Within PET-OMat-S (machine-learned potential), V$_7$Mo$_2$ (C2/m) (P = 2 GPa) is found to have a V/N of 13.8 A^3/atom.
Within MACE-MPA-0 (machine-learned potential), PbHfSiO$_5$ (C2/c) (+1.5% (100) biaxial strain) is found to have a V/N of 14.4 A^3/atom.
Within r²SCAN+SOC, A15 Cr$_3$Rh (+1% (001) biaxial strain) is found to have a V/N of 12.3 A^3/atom.
Sn$_2$PbCdSe$_4$ (Cmmm) was studied in PET-OMat-S (machine-learned potential), where its V/N equals 27.3 A^3/atom.
Within r²SCAN+rVV10, Ni$_2$Si (Pnma) ([010] axis strained uniaxially by -1%) is found to have a V/N of 10.5 A^3/atom. Experimentally, unstrained Ni2Si (Pnma) has a volume of 10.92 Å³/atom (diffraction).
Within DFT-PBEsol, Al7As4Sb3 (R3) (+2.4% uniaxial strain along [0001]) is found to have a V/N of 25.8 A^3/atom.
spinel GeFe$_2$O$_4$ (-2% (111) biaxial strain) was studied in DFT-r2SCAN, where its V/N equals 10.4 A^3/atom. In the lab, unstrained GeFe2O4 (Fd-3m) shows a volume of 10.63 Å³/atom (diffraction).
Ca$_3$Mg$_2$Ge$_4$ (C2/m) was studied in DFT-r2SCAN, where its V/N equals 23.3 A^3/atom.
Within GFN1-xTB (tight binding), Nb$_6$Mo (C2/m) is found to have a V/N of 18.5 A^3/atom.
KCaSbBr2Cl4 (C2) was studied in PET-OMat-S (machine-learned potential), where its V/N equals 35.1 A^3/atom.
Within DFT-r2SCAN, FePt3Ni12 (P4/mmm) (at 4 GPa) is found to have a V/N of 11.4 A^3/atom.
Within rMS-RPBEl, Mo6SnPb (P4/mmm) is found to have a V/N of 16.9 A^3/atom.
beta-W-type Nb$_3$In (-2% (001) biaxial strain) was studied in DFT-HSE06, where its V/N equals 18.2 A^3/atom. Experiment gives unstrained Nb3In (Pm-3n) a volume of 18.64 Å³/atom (diffraction).
Within LDA+U, BeZn3TeS3 (Ima2) is found to have a V/N of 18.7 A^3/atom.
Within DFT-HSE06, Ca4BiTe2Br (Cmme) is found to have a V/N of 32.5 A^3/atom.
Within rev-vdW-DF2, Ti$_2$Ta$_2$Se$_7$Te (Pm) (-3% (001) biaxial strain) is found to have a V/N of 21.5 A^3/atom.
Within DFT-PBEsol, CoIrSb$_2$O$_8$ (P$\bar{1}$) is found to have a V/N of 11.2 A^3/atom.
TiCo5 (F-43m) was studied in DFT-PBEsol (remark: doubtful), where its V/N equals 11.4 A^3/atom.
Within PET-OMat-S (machine-learned potential), V$_5$Ru$_4$Co (P4/mmm) (-0.75% (001) biaxial strain) is found to have a V/N of 13.3 A^3/atom.
SrIrRhO$_6$ (P$\bar{3}$1m) was studied in SOGGA, where its V/N equals 13.6 A^3/atom.
Within DFT (LDA), Cu3TaS3Te (R3m) is found to have a V/N of 20.4 A^3/atom.
Nb$_5$Sn (Cmmm) was studied in DFT-HSE06, where its V/N equals 18.3 A^3/atom.
Within r²SCAN+rVV10, Si$_9$C$_7$ (P3m1) (P = 2 GPa) is found to have a V/N of 11.0 A^3/atom.
pyrite-type PdSe$_2$ (P = 5 GPa) was studied in PET-MAD-S 1.6 (machine-learned potential), where its V/N equals 19.3 A^3/atom. Measurements on PdSe2 (Pbca) at ambient pressure find a volume of 21.20 Å³/atom (diffraction).
Within HSE06+D3, Kr (Fm-3m) (at 4 GPa) is found to have a V/N of 33.6 A^3/atom.
Within PET-OMAD-S (machine-learned potential), RhAg$_3$Cu$_4$ (P2/m) (+0.8% (001) biaxial strain) is found to have a V/N of 13.9 A^3/atom.
Cd$_6$SnS$_3$Se$_4$ (Cm) was studied in PET-OMAD-S (machine-learned potential), where its V/N equals 21.7 A^3/atom.
Within DFT-r2SCAN, SrVB$_4$ (P6/mmm) is found to have a V/N of 10.4 A^3/atom.
MgAgZn$_2$Se$_4$ (Ama2) was studied in PET-OMat-S (machine-learned potential), where its V/N equals 25.3 A^3/atom.
BaMnSb$_2$O$_8$ (C2/m) was studied in DFT-HSE06, where its V/N equals 15.4 A^3/atom.
Within MACE-MPA-0 (machine-learned potential), WMnFeGa (P4$_2$22) (P = 15 GPa) is found to have a V/N of 12.2 A^3/atom.
Within DFT-PBEsol, VNi5As (P4/mmm) is found to have a V/N of 11.8 A^3/atom.